DFT results

When CoGaGe in P4/nmm is calculated with LDA (remark: doubtful), the shear modulus (Hill average) is 76.34 GPa, the Young's modulus (Hill average) is 196.3 GPa, the elastic constant C11 is 233.7 GPa, the elastic constant C12 is 97.83 GPa, the elastic constant C13 is 96.85 GPa and the elastic constant C33 is 338.9 GPa.

We ran HSE06 on trigonal potassium nickel rhodium chloride KNiRhCl₆ in P-31c, trigonal and found that its magnetic moment is 0.2 μB per atom.

We ran HSE06 on RuFeP4 in P2/m and found that its formation energy is -0.5 eV per atom.

We ran r2SCAN on cubic intermetallic TaMo₂ in Fd-3m, cubic and found that its Poisson's ratio (Hill average) is 0.392, its longitudinal speed of sound in a polycrystal is 5.161 km/s, its transverse speed of sound in a polycrystal is 2.178 km/s and its elastic Debye temperature is 285.1 K.

When tetragonal lanthanum nickel arsenide LaNiAs₂ in P4/nmm, tetragonal is calculated with r2SCAN, the density is 7.050 g/cm³, the mean distance to the nearest neighbour is 2.680 Å, the lattice constant a is 4.014 Å, the lattice constant c is 10.16 Å and the mean distance from the As site to its first shell of neighbours is 2.790 Å.

We ran PBEsol on Sr2Rh4NiP3 in P-4m2 and found that its volume is 16 Å³ per atom.

When Heusler AlRu₂Ti in Fm-3m, cubic is calculated with SevenNet-0 (machine-learned potential), the volume is 14 Å³ per atom.

We ran LDA on hexagonal intermetallic LuV₂ in P6/mmm, hexagonal and found that its volume is 17 Å³ per atom.

When CaTiF6 in Fm-3m is calculated with PBEsol (remark: doubtful), the electron effective mass is 4.35 electron masses.

When orthorhombic nickel boride Ni₃B₂ in Immm, orthorhombic (+2% uniaxial strain parallel to [001]) is calculated with MS-PBEl, the density of states within about 0.2 eV of the Fermi level is 0.333 states/eV per atom.

When Zr2TiBi in Cmcm (-2.25% uniaxial strain along [001]) is calculated with r2SCAN, the density of states within about 0.2 eV of the Fermi level is 1.008 states/eV per atom.

We ran PET-OMAD-S (machine-learned potential) on tetragonal intermetallic TaCu₂Al₅ in I4/mmm, tetragonal (under 6 GPa) and found that its elastic constant C44 is 90.98 GPa, its Poisson's ratio (Hill average) is 0.312, its longitudinal speed of sound in a polycrystal is 5.873 km/s, its transverse speed of sound in a polycrystal is 3.069 km/s and its elastic Debye temperature is 427.7 K.

In experiments on unstrained TiCaO3 (I4/mcm), the volume is 11.76 Å³/atom (298 K, diffraction). When tetragonal TiCaO₃ (-1.5% uniaxial strain parallel to [001]) is calculated with rigid-ion Morse (force field), the volume is 11 Å³ per atom.

When PdNiAu6 in I4/mmm (+2% biaxial strain in the (001) plane) is calculated with vdW-DF3-opt1, the density of states within about 0.2 eV of the Fermi level is 0.427 states/eV per atom.

When tetragonal titanium zinc gallium germanide Ti₁₀Zn₈GaGe in I4/mmm, tetragonal is calculated with PBEsol, the lowest optical phonon at the zone centre (negative if imaginary) is 68.63 cm⁻¹.

When Zr2S3 in C2/m is calculated with optPBE-vdW, the density of states within about 0.2 eV of the Fermi level is 0.493 states/eV per atom.

We ran r2SCAN on rhombohedral gadolinium tantalum oxide Gd₆TaO₁₂ in R-3, rhombohedral and found that its density of states within about 0.4 eV of the Fermi level is 0.226 states/eV per atom, its spin polarisation near the Fermi level is 95.31 % and its largest spin moment on one atom is 6.725 μB.

We ran r2SCAN on monoclinic hafnium tungsten nitride HfW₃N₄ in C2/m, monoclinic and found that its volume is 11 Å³ per atom.

When orthorhombic intermetallic Sc₆CrIr₅ in Immm, orthorhombic (under 3 GPa) is calculated with r2SCAN, the volume is 17 Å³ per atom.

We ran HSE06+D3 on C11H13ClN2O in P-1 (+1% uniaxial strain along [100]) and found that its calculated band gap is 4.2 eV.

We ran PET-OMAD-S (machine-learned potential) on Ge3Si4C3 in R3m (+1.5% uniaxial strain along [11-20]) and found that its volume is 15 Å³ per atom.

We ran WC on CeNi3B2 in P6/mmm and found that its calculated band gap is 0.0 eV.

When tetragonal cesium copper bromide CsCuBr₃ in I4/mmm, tetragonal (+2.4% uniaxial strain parallel to [001]) is calculated with HSE06, the calculated smallest direct gap is 0.740 eV, the energy relative to the unstrained cell is 1.122 meV/atom and the uniaxial stress, positive in tension is 0.385 GPa.

When monoclinic tin cadmium telluride Sn₅CdTe₆ in C2/m, monoclinic (+2% uniaxial strain parallel to [010]) is calculated with SG4, the volume is 30 Å³ per atom.